Calculated properties

Crystal	Space group	Case	Theory	Result	observed
BPt2Y	P6_222	-	r²SCAN	mass per unit volume 12.49 g cm⁻³; E_compound − E_competing phases -83 meV per atom; E_coh 6.50 eV/atom; N(EF) 0.20 per eV per atom	-
InKSnTe4	I222	-	r²SCAN+rVV10	mean atomic volume 38.3 A^3/atom	-
silicon diselenide (SiSe2)	Pna2_1	-	r²SCAN+rVV10	mean atomic volume 25.3 A^3/atom	SiSe2 (Ibam): volume 28.28 Å³/atom (diffraction)
Ga2IBr	P-1	-	r²SCAN+D4	magnetization M 0.00 Bohr magnetons per atom	-
Cd2LaLi	Fm-3m	-	r²SCAN	mean atomic volume 25.4 A^3/atom	-
aluminum monosulfide (AlS)	P6_3/mmc	-	r²SCAN+rVV10	formation energy -1.01 eV/atom	-
Li3Sn3AsP2	P31m	-	r²SCAN	εs 20.0	-
cadmium hydroxychloride (Cd(OH)Cl)	P6_3mc	-	DD-r²SCANH with spin-orbit coupling	computed E_gap 5.49 eV	-
LiSbSe2	Cm	-	r²SCAN+rVV10	magnetization M 0.00 Bohr magnetons per atom	-
BeCPa	Cmcm	-	r²SCAN	mean atomic volume 14.5 A^3/atom	-
CsCuSe3Zr	Cmcm	gap: own, wavelength: 589, thickness: 500	r²SCAN+rVV10 with independent particles and r²SCAN+rVV10's gap	high-frequency dielectric constant ε∞ in the independent-particle approximation 9.37	-
Li5Hg2Bi5	I4mm	-	r²SCAN+rVV10	mean atomic volume 23.5 A^3/atom	-
BrCl4Ge	P-3	-	r²SCAN+rVV10	computed minimum direct energy gap 1.78 eV	-
RhSSb	P2_13	-	r²SCAN+rVV10, averaged at 300 K	average effective mass of holes 0.46 mₑ	-
TeCl2	C2	-	HSE06	computed minimum direct energy gap 0.90 eV	-
AgCsPb3	I-4m2	-	LDA	mean atomic volume 32.0 A^3/atom	-
scheelite-type strontium molybdate	-	-	r²SCAN	highest Γ-point phonon frequency without LO–TO splitting 902 1/cm; dominant Raman peak position (120–400 cm⁻¹ window) 326 1/cm; dS/dΩ of the strongest Raman line within 120–400 cm⁻¹ 148.5 10⁻⁹ per cm and steradian; total Raman scattering efficiency in the 120–400 cm⁻¹ range (excluding LO modes) 379.3 10⁻⁹ per cm and steradian; peak area of the strongest Raman mode in the 120–400 cm⁻¹ region normalized to the area of the entire spectrum 17 %	highest zone-centre phonon 886 cm⁻¹ (powder, FT-Raman)
Ge4Ir4Na3	I-43m	-	r²SCAN	mean atomic volume 19.4 A^3/atom	-
BaBiTl6	Fm-3m	-	r²SCAN+rVV10	mass per unit volume 10.53 g cm⁻³; E_compound − E_competing phases 150 meV per atom; E_coh 2.50 eV/atom; N(EF) 0.55 per eV per atom	-
Cs2PdICl5	I4mm	-	r²SCAN+rVV10	magnetization M 0.00 Bohr magnetons per atom	-
Na4Sb3Sn	Amm2	-	r²SCAN+rVV10	energy width ΔE of the transparent range above the lowest plasmon resonance 1.86 eV; bandwidth of hyperbolic dispersion 1.20 eV; C*ab 5; lightness in CIE L*a*b* colour space 78; a* (redness/greenness) 0.00; CIELAB b* -5	-
LuRh3B2	P6/mmm	-	r²SCAN	magnetization M 0.00 Bohr magnetons per atom	-
B2Be2CY	I4/mmm	-	PBEsol	formation energy -0.26 eV/atom	-
LaLiSn2	P2_1/m	-	r²SCAN	mass per unit volume 6.27 g cm⁻³; E_coh 3.72 eV/atom; N(EF) 0.218 per eV per atom	-